Calculated properties

LaYAl2O6 in I-42m; MS2; computed smallest direct gap 3.924 eV
InSe in Pnnm, on the lattice of InS; MACE-MPA-0 (machine-learned potential) (remark: doubtful: it relaxed to a cell whose proportions differ from the given one's by over 8%); G_H 14.82 GPa; Young's modulus (Voigt–Reuss–Hill average) 40.37 GPa; Poisson's ratio (Voigt–Reuss–Hill average) 0.362; polycrystalline longitudinal sound velocity 3.257 km/s; polycrystalline shear wave velocity 1.515 km/s; elastic-constant Debye temperature T_D 173.9 K; vs measured: unstrained InSe (hexagonal): Debye temperature = 190 K
Hf2TiN3 in P-3m1, +3% biaxial strain in the (0001) plane; DFT-PBE; (0001) out-of-plane strain -2.167 %
NbOS in Cmmm; DFT-PBE; mean atomic volume 15.6 Å3/atom
antiperovskite Fe3GaN in Pm-3m, no spin; DFT-PBEsol (remark: doubtful: the average over energy may be far from the value at the Fermi level itself, and can even change the other way); DOS within ~0.4 eV of E_F 1.201 states/eV per atom
In2Ga6Te3Se5 in P3m1, +1.2% shear strain between [1-100] and [0001]; PBE+D3(BJ); total energy per atom referenced to zero strain 0.122 meV per atom; tangential stress 0.121 GPa
Nd2BiO2 in I4/mmm, +2% biaxial strain in the (001) plane; DFT-PBEsol; length of lattice vector a 4.006 Å; unit cell dimension c 13.37 Å; mass density 8.194 g/cm^3; average nearest-neighbor distance ⟨d_NN⟩ 2.555 Å; smallest first-neighbour distance of neodymium 2.293 Å; longest center-to-vertex distance in the Nd coordination polyhedron 2.293 Å; vs measured: unstrained Nd2BiO2 (I4/mmm): a = 3.993 Å (powder)
In3GaP2As2 in R3m; PBE+D3 (remark: doubtful: it includes the strain energy of another functional's geometry); heat of formation -0.26 eV/atom
ScCu2 in I4/mmm, +0.8% biaxial strain in the (001) plane; PBE+rVV10L; mean atomic volume 15.2 Å3/atom
ordered Ta1.5Nb0.5O5 in Amm2, +1.5% uniaxial strain along [100]; DFT-PBEsol; computed smallest direct gap 2.672 eV
HfTi3Si3Ge in Pm, +1.6% biaxial strain in the (010) plane; DFT-PBEsol; longest center-to-vertex distance in the Hf coordination polyhedron 2.959 Å; (010) out-of-plane strain -1.236 %
Ga3PSb2 in P3m1; DFT-PBEsol; heat of formation -0.15 eV/atom